First-principles data

CaAu₆Bi₂ (space group P3m1, #156); DFT (r2SCAN); cell volume per atom 21.4 A^3/atom
Tm5InGa2 (space group I4/mcm); DFT (r2SCAN); cell volume per atom 25.3 A^3/atom
Cs₃HTe₂ (space group P2₁/c, #14); r2SCAN+rVV10; cell volume per atom 43.0 A^3/atom
Ti₄Nb₃Al₉ (space group P4/mmm, #123); DFT (r2SCAN); cell volume per atom 16.2 A^3/atom
Tm₅MgIn₃ (space group P6₃/mcm, #193); DFT (r2SCAN); cell volume per atom 26.0 A^3/atom
CuAlSiSe4 (space group I-4); r2SCAN+rVV10; cell volume per atom 22.8 A^3/atom
SnGe₂Sb₃ (space group C2/m, #12); optB86b-vdW; cell volume per atom 29.9 A^3/atom
Hf₃Sn (space group P6₃/mmc, #194); r2SCAN+rVV10; cell volume per atom 21.2 A^3/atom
Mn4Co4GeSi3 (space group Pm); DFT (r2SCAN); cell volume per atom 12.2 A^3/atom
Ca₈Nb₇O₂₀(PO₆)(O₂)₃ (space group P1, #1); DFT (r2SCAN); cell volume per atom 13.8 A^3/atom
LiCeCu₂As₂ (space group P3̄m1, #164); DFT (r2SCAN); cell volume per atom 17.3 A^3/atom
Y₂Zr₂N₃ (space group C2/m, #12); DFT (PBEsol); cell volume per atom 15.1 A^3/atom
Mo₅C₂ (space group C2/c, #15); DFT (PBEsol); cell volume per atom 12.7 A^3/atom
Pr3Ni (space group Pnma); DFT (r2SCAN); cell volume per atom 29.6 A^3/atom
Ag2AuBr6 (space group P21/c); r2SCAN+rVV10; cell volume per atom 27.9 A^3/atom
NaP (space group P2₁2₁2₁, #19); r2SCAN+rVV10; cell volume per atom 20.7 A^3/atom [experimental value: volume 21.60 Å³/atom (diffraction)]
AgPd₅S₈ (space group F4̄3m, #216); DFT (r2SCAN); cell volume per atom 18.6 A^3/atom
Y₂O₂(O₂) (space group C2/m, #12); DFT (r2SCAN); cell volume per atom 12.9 A^3/atom [experimental value: Y2O2(O2) (P21/c): volume 17.16 Å³/atom (diffraction)]
RbPtSn2 (space group Cmcm); r2SCAN+rVV10; cell volume per atom 28.4 A^3/atom
VW₇S₁₆ (space group P6̄m2, #187); HSE06+D3; cell volume per atom 16.6 A^3/atom
NaMnGe (space group P4/nmm); DFT (r2SCAN); cell volume per atom 21.7 A^3/atom
CaCd3O4 (space group Cmmm); hybrid DFT (HSE06); cell volume per atom 13.2 A^3/atom
Ca₈NiPt₇F₄₈ (space group R3̄, #148); r2SCAN0; cell volume per atom 14.6 A^3/atom
PbVTeO₆ (space group P3̄1c, #163); DFT (r2SCAN); cell volume per atom 13.8 A^3/atom